Calculated properties

## monoclinic Eu2CN2Cl2 (C2/m)
r²SCAN results
formation energy: -1.79 eV/atom

## monoclinic Ba3Mg2As4 (C2/m), (010) surface plane, slab thickness = 9.1 Å
HSE06 results
electron affinity: 2.54 eV

## Rh2O3(II)-type In2O3, (010) surface plane, slab thickness = 11.1 Å
LDA results
remark: doubtful: it includes the strain energy of another functional's geometry
surface energy: 1.63 J/m2

## tetragonal Ag6InSb (I4/mmm)
MS-PBEl results
volume: 19.0 Å³/atom

## monoclinic BaBiO3 (C2/m), substitutional titanium impurity at the bismuth site (site 2 of 2), 1 of 6 replaced
PET-OMAD-S (machine-learned potential) results
substitution energy: -5.94 eV

## orthorhombic Ni5SnAs2 (Immm), (001) surface plane, slab thickness = 16.7 Å
r²SCAN results
computed band gap: 0.00 eV

## monoclinic LaNiAl (P21/c), substitutional cadmium impurity at the aluminum site, 1 of 8 replaced
r²SCAN results
lattice constant a: 6.018 Å
lattice constant b: 6.439 Å
lattice constant c: 8.289 Å
mean distance from the doped site to its 3 nearest neighbours: 2.591 Å
change in volume per atom: 1.321 %

## AgAlO2 (Pna21), Au substituting for Ag, 1 in 8
HSE06 results
remark: doubtful: a label or description may not fit the structure that was computed
mean distance from the doped site to its 4 nearest neighbours: 2.503 Å

## trigonal Sn5S6Se4 (P3m1), neutral sulfur-on-selenium antisite (site 2 of 4), calculated in a cell of 45 atoms
HSE06+D3(BJ) results
computed widest gap near the Fermi level: 1.360 eV
computed gap between filled and empty levels: 1.360 eV
lab value: undoped SnS1.2Se0.8 (alloy, P-3m1): band gap = 1.71 eV (300 K, piezoreflectance)

## rhombohedral Th2S2SeH2 (R-3m), ultrathin sheet, layer number N = 1
optB86b-vdW results
electron affinity: 4.61 eV

## orthorhombic BiPO4 (Cmcm), (100) surface plane, slab thickness = 7.0 Å
HSE06 results
electron affinity: 1.73 eV

## tetragonal MnPdGa2 (P4/mmm), (110) surface plane, slab thickness = 3.9 Å
r²SCAN results
remark: doubtful: it includes the strain energy of another functional's geometry
surface energy: 1.04 J/m2